DFT results

According to r2SCAN+rVV10, the (111) surface of Cs2SnI6 (Fm-3m) has an ionization energy of 5.89 eV. Experiment gives Cs2SnI6 (Fm-3m) an ionisation energy of 5.94 eV (powder, 300 K, UPS).

According to HSE, NaLiSnWN4 (I-4) has a calculated band gap of 1.63 eV.

At the r2SCAN+rVV10 level, Ta12V4InSe7 (P4mm) shows a formation energy of -0.41 eV/atom.

According to r2SCAN+rVV10, Sn3O2F2 (Pnma) has a net magnetic moment of 0.00 μB/atom.

According to r2SCAN+rVV10, Zn2PH2F3 (Pmmn) has a hole self-trapping energy of 0.78 eV and a depth of the self-trapped hole's level of 2.04 eV.

At the r²SCAN level, Co21PdAl17Te2 (I4mm) (remark: the magnetic order is undecided) shows a largest atomic moment of 2.25 μB, a magnetisation of 0.21 T, a size of the spin polarisation at Fermi level of 4 % and a lead of parallel spins over the best other order of 2 meV per magnetic atom.

At the r²SCAN level, NiPd4Pt8Al (Amm2) (remark: the magnetic order is undecided) shows a net magnetic moment of 0.22 μB/atom.

At the r2SCAN+rVV10 level, the (001) surface of β-GeS2 (P21/c) shows an ionization energy of 6.74 eV.

According to r²SCAN, LaMg2P2 (P-3m1) has a calculated band gap of 0.00 eV.

At the r²SCAN level, Ni16CuGa7Al8 (Cmm2) shows a bulk modulus of 178 GPa.

At the r2SCAN+rVV10 level, Rb2HgSe (Fm-3m) shows a volume of 33.9 Å³/atom.

According to r²SCAN, sodium strontium orthoborate (P21/c) has a net magnetic moment of 0.00 μB/atom.

According to r2SCAN+rVV10, a neutral indium vacancy in KTl2In3Se6 (C2/m) has a change of the net moment by a vacancy of 0.00 μB.

At the r²SCAN level, Sc3B4Sb (P-6m2) shows a density of 4.79 g/cm³, an energy above competing phases of 129 meV/atom, a cohesive energy of 5.75 eV/atom and a states at Fermi level of 0.34 per eV per atom.

According to r2SCAN+U, Ba7CuFe8As16O44 (P1) has a volume of 16.0 Å³/atom.

At the r²SCAN level, Zr4PbO2 (P63/mmc) shows a formation energy of -1.60 eV/atom.

According to the study of adsorption in BEEF-vdW (on RPBE's structures), the (0001) surface of Co5Al4Ge2 (P-3m1) (slab: large) has a spread of the adsorption energy of COOH over BEEF-vdW's ensemble of 0.25 eV, a spread of the adsorption energy of HCOO over BEEF-vdW's ensemble of 0.25 eV and a spread of the adsorption energy of COOH less that of HCOO over BEEF-vdW's ensemble of 0.22 eV.

According to r²SCAN, Sr3LaH9 (Pm-3m) has a formation energy of -0.59 eV/atom.

According to r2SCAN+rVV10, Bi2CoIrSe2 (P21) has a formation energy of -0.22 eV/atom.

According to r²SCAN, CsY4Ge5 (Cmcm) has a density of 5.00 g/cm³, a cohesive energy of 4.46 eV/atom and a states at Fermi level of 0.495 per eV per atom.

At the LAK level, ordered Na1.5Li0.5O (P-1) shows a density of 2.29 g/cm³ and an energy above competing phases of 45 meV/atom.

At the r²SCAN level, Cs6K6Ge8Ta6Si4O45 (P3) shows a calculated band gap of 3.58 eV.

According to r²SCAN, Ti2Mo2Rh2C2N (P63mc) (no spin) has a density of 8.47 g/cm³, a cohesive energy of 6.48 eV/atom and a states at Fermi level of 0.485 per eV per atom.

According to DD-RSH-CAM, Sc3Al5O12 (Ia-3d) has a calculated excess of the least direct gap over the band gap by DD-RSH-CAM of 0.04 eV.